{"compound": "In2GaP3", "space_group": "I-4m2, #119", "method": "PBEsol0", "calculated electronic band gap [eV]": 2.15}
{"compound": "Mg6LaTi", "space_group": "P4/mmm, #123", "method": "PBEsol", "remark": "not the ground state", "calculated electronic band gap [eV]": 0.00}
{"compound": "Si2TiS3Se3", "space_group": "P3m1, #156", "method": "HSE06+D3(BJ)", "calculated electronic band gap [eV]": 0.00}
{"compound": "SrMgCu2Zn2", "space_group": "P-3m1, #164", "system": "same cell size and shape as SrMgAu2Zn2", "method": "HISS", "calculated electronic band gap [eV]": 0.00}
{"compound": "yttrium(III) bromide (YBr3)", "space_group": "C2/m, #12", "method": "HSE06", "calculated electronic band gap [eV]": 4.80}
{"compound": "TaRhCoZn", "space_group": "I-4m2, #119", "system": "at 10 GPa", "method": "r2SCAN-L", "calculated electronic band gap [eV]": 0.00}
{"compound": "Zn2SnO4", "space_group": "Imma", "method": "OFR2", "remark": "doubtful: the gap is so narrow that the bands may be crossed or inverted", "calculated electronic band gap [eV]": 0.12}
{"compound": "LiAg3I4", "space_group": "I-42m, #121", "method": "r2SCAN", "calculated electronic band gap [eV]": 2.44}
{"compound": "GaAl2N3", "space_group": "P4/nmm", "system": "+1.2% biaxial strain in the (110) plane", "method": "DD-RSH-CAM", "calculated electronic band gap [eV]": 4.12, "experiment": "GaAl2N3 (alloy, P63mc): band gap 4.87 eV (film, optical transmittance and reflectance)"}
{"compound": "SbTeCl", "space_group": "C2/m, #12", "method": "LDA", "calculated electronic band gap [eV]": 0.27}
{"compound": "Y3AsBi2", "space_group": "P-3m1, #164", "system": "same cell size and shape as Y3PBi2", "method": "HSE06", "calculated electronic band gap [eV]": 0.00}
{"compound": "Ga2Al2In3P7", "space_group": "Imm2", "method": "PBEsol", "calculated electronic band gap [eV]": 1.44}
{"compound": "In2Al2SeTe3", "space_group": "P3m1, #156", "method": "LDA", "calculated electronic band gap [eV]": 0.25}
{"compound": "Cu2InGaSe2S2", "space_group": "Fmm2, #42", "system": "[010] axis strained uniaxially by -2.25%", "method": "SCAN+rVV10", "calculated electronic band gap [eV]": 0.33, "experiment": "Cu2InGaSe2S2 (alloy, I-42d): band gap 1.56 eV (nanostructure, 295 K, optical absorption)"}
{"compound": "CoGe", "space_group": "Pnma", "system": "-1% biaxial strain in the (010) plane", "method": "HSE06", "calculated electronic band gap [eV]": 0.00, "experiment": "unstrained CoGe (P213): band gap 0 eV (metallic, no gap)"}
{"compound": "Zr2Sn2PtS10", "space_group": "P-3m1, #164", "system": "at 0.5 GPa", "method": "HSE06+D3(BJ)", "calculated electronic band gap [eV]": 1.00}